Li13Si4 (Pbam): theory against experiment

### Formation energy
| source | value | notes |
|---|---|---|
| r2SCAN | -0.268 eV/atom | calculated |
| measured | -417 kJ/mol, or -0.254 eV per atom | formation enthalpy, at 298 K, from hydrogen sorption equilibria |
| measured | -416.5 kJ/mol, or -0.2539 eV/atom | formation enthalpy, powder, 298 K |

### Density
| source | value | notes |
|---|---|---|
| r2SCAN | 1.27 g/cm³ | calculated |
| measured | 1.24 g/cm³ | - |

### Volume
| source | value | notes |
|---|---|---|
| r2SCAN | 15.6 Å³/atom | calculated |
| measured | 15.83 Å³/atom | diffraction |